Simulation summary

| Crystal | Symmetry | System | Functional | Remark | Result | measured |
|---|---|---|---|---|---|---|
| Ca4RhPd3 | P4/mmm | neutral Pd vacancy (site 1 of 3), 32-atom cell, from the pure elements | DFT-HSE06 | doubtful: it includes the strain energy of another functional's geometry | formation energy 1.15 eV | - |
| FeNi4Al3 | Cmmm | - | DFT-r2SCAN | not the ground state; doubtful: the cell and its end members may not have kept one structure | energy of mixing from Fe5Al3 and Ni5Al3 in the Cmmm structure -29.02 meV/atom | - |
| CaAu10Ag2 | P-1 | magnesium atom occupying a silver lattice site, substitution level 1/4 | DFT-HSE06 | - | substitution energy -1.24 eV | - |
| Ba2Au4AlGe3 | P-4m2 | - | r2SCAN+SOC | - | density of states within about 0.4 eV of the Fermi level 0.419 states/eV per atom | - |
| GeSiC(0 1 0) | Cm | d_slab = 8.3 Å | DFT-HSE06 | doubtful: it includes the strain energy of another functional's geometry | surface energy 1.37 J/m2 | - |
| MgZnSSe | P63mc | - | SevenNet-0 (machine-learned potential) | - | volume 23.3 Å³/atom | - |
| Sr2Pt3NiAl4 | C222 | potassium atom occupying a strontium lattice site, substitution level 1/6 | BEEF-vdW | - | density of states within about 0.4 eV of the Fermi level 0.502 states/eV per atom | - |
| Ta4Re3Ir | Pmmm | - | WC | - | density of states within about 0.4 eV of the Fermi level 0.631 states/eV per atom | - |
| Zr2Co2Al | P4/mbm | (100) surface, 6.9 Å film | DFT-PBEsol | - | work function 3.62 eV | - |
| RbNaIrF6 | P312 | neutral H interstitial, 27-atom cell | DFT-r2SCAN | - | largest shift of a host atom 0.983 Å | - |
| Rb4KI5 | I4/mmm | - | DFT (LDA) | - | mean electron effective mass 0.32 m_e | - |
| Ba2VS4 | I4/mmm | - | r2SCAN+rVV10 | - | density of states within about 0.4 eV of the Fermi level 0.416 states/eV per atom; spin polarisation near the Fermi level 77.95 %; largest spin moment on one atom 1.155 μB | - |
| W2RhAl5 | P4/mmm | neutral aluminum-on-rhodium antisite, periodic cell with 32 atoms | DFT-PBEsol | - | density of states within about 0.4 eV of the Fermi level 0.521 states/eV per atom | - |
| HfRu2FeC | P4/mmm | - | rSCAN | doubtful: a missing or small moment may come from starting with too little spin, or none | density of states within about 0.4 eV of the Fermi level 0.436 states/eV per atom | - |
| In5P4As | R-3m | - | DFT-HSE06 | doubtful: it includes the strain energy of another functional's geometry | formation energy -0.03 eV/atom | - |
| YLuCu4O8 | I-4 | - | DFT-PBEsol | - | net magnetic moment 0.12 μB/atom | - |
| CoMg3Zn5 | P-62m | - | DFT-r2SCAN | - | density 5.503 g/cm³; mean distance to the nearest neighbour 2.610 Å; lattice constant a 7.347 Å; lattice constant c 2.961 Å; mean distance from Zn to its 11 nearest neighbours 2.786 Å; mean distance from Mg to its 11 nearest neighbours 2.823 Å | - |
| TiVCrMn | P4mm | (110) surface, 4.1 Å film | vdW-DF2 | doubtful: the cells may be in different spin or electronic states, so their differences needn't come from the stated change | density of states within about 0.2 eV of the Fermi level 1.332 states/eV per atom | - |
| Ag3Cu7 | R-3m | - | GAM | doubtful: it includes the strain energy of another functional's geometry | formation energy 0.15 eV/atom | - |
| L12 TiIr3 | Pm-3m | - | optB88-vdW | - | volume 14.5 Å³/atom | volume = 14.36 Å³/atom (diffraction) |
| Sc6Sb3AsSe2 | C2/m | neutral Sc vacancy (site 2 of 2), 36-atom cell | DFT-HSE06 | - | density of states within about 0.4 eV of the Fermi level 0.208 states/eV per atom | - |
| Nb4AsP3 | Cm | - | BEEF-vdW | doubtful: the average over energy may be far from the value at the Fermi level itself, and can even change the other way | density of states within about 0.4 eV of the Fermi level 0.293 states/eV per atom | - |
| In2GaP2As | Cm | silicon atom occupying a phosphorus lattice site (site 2 of 4), substitution level 1/12 | r2SCAN+SOC | doubtful: it includes the strain energy of another functional's geometry | substitution energy 1.93 eV | - |
| rhombohedral trinickel carbide | - | iridium atom occupying a nickel lattice site, substitution level 1/24 | DFT-PBEsol | - | density of states within about 0.4 eV of the Fermi level 0.628 states/eV per atom | - |
| BeCdSSe | P3m1 | (11-20) surface, 5.7 Å film | DFT-HSE06 | - | ionization energy 6.32 eV | - |
| Ga3B3NAs5 | P2 | neutral nitrogen interstitial, vs. pure elements, 24 atoms/cell | DFT (LDA) | doubtful: it includes the strain energy of another functional's geometry | formation energy -0.37 eV | - |
| Li2SrSnSe4(1 0 0) | I-42m | d_slab = 10.5 Å | rev-vdW-DF2 | - | electron affinity 4.39 eV | - |
| Ga2S2Te | I41md | palladium atom occupying a gallium lattice site, substitution level 1/12 | PBEsol+SOC | - | net spin moment of the cell 0.988 μB; largest spin moment on one atom 0.299 μB; largest orbital moment on one atom, in size 0.037 μB | - |
| Nb2V3Rh | P63/mmc | molybdenum atom occupying a vanadium lattice site, 5.56% Mo doping | DFT-r2SCAN | - | lattice constant a 5.015 Å; lattice constant c 8.374 Å; mean distance from the doped site to its 6 nearest neighbours 2.557 Å; change in volume per atom 0.536 % | - |
| Nb9Mo7 | Pm-3m | tungsten atom occupying a niobium lattice site (next to 8 Nb), substitution level 1/18 | vdW-DF3-opt1 | - | density of states within about 0.4 eV of the Fermi level 0.707 states/eV per atom | - |
| In7GaAs5Sb3 | R3m | neutral arsenic interstitial, vs. pure elements, 48 atoms/cell | DFT-PBEsol | doubtful: it relaxed to a cell whose proportions differ from the given one's by over 8% | formation energy 2.10 eV | - |
| BaCaHf2O6 | Imm2 | nitrogen atom occupying an oxygen lattice site (site 2 of 3), substitution level 1/18 | DFT-r2SCAN | - | net spin moment of the cell 1 μB; largest spin moment on one atom 0.703 μB | - |